Computed values

BaMg<sub>2</sub>Hg<sub>3</sub>O<sub>6</sub> (space group C2/m) by PBEsol -> formation energy -1.56 eV per atom
wurtzite InP (space group P63mc), +2.25% shear strain between [0001] and [1-100] by r2SCAN -> calculated minimum direct band gap 1.074 eV [lab value: InP (P63mc): band gap = 1.42 eV (nanostructure, 300 K, photoluminescence)]
delta-Pd<sub>2</sub>Al<sub>3</sub> by HSE06 -> near-Fermi-level density of states (DOS, window half-width ≈ 0.2 eV) 0.199 states/eV per atom, G<sub>H</sub> 74.65 GPa, modulus of elasticity (Hill average) 189.9 GPa, C<sub>11</sub> 233.2 GPa, C<sub>12</sub> 92.27 GPa, C<sub>13</sub> 80.57 GPa
NbRu<sub>8</sub> (space group I4/mmm) by GFN1-xTB (tight binding) -> mean atomic volume 14.3 A^3/atom
LaDyNi<sub>4</sub>Ga<sub>2</sub> (space group P-6m2) by PET-OMat-S (machine-learned potential) -> formation energy -0.54 eV per atom
rutile-type WO<sub>2</sub> by HSE06 -> calculated band gap 0.00 eV
InAl<sub>3</sub>P<sub>4</sub> (space group Amm2), (100) in-plane biaxial strain of +2% by PBEsol -> a 3.890 Å, lattice parameter b 8.037 Å, unit-cell parameter c 11.36 Å, density ρ 2.991 g cm⁻³, mean nearest-neighbour distance 2.406 Å, minimum first-shell distance around P 2.378 Å
BeCu<sub>2</sub>ZrS<sub>4</sub> (space group Ama2) by HSE06 -> calculated band gap 1.44 eV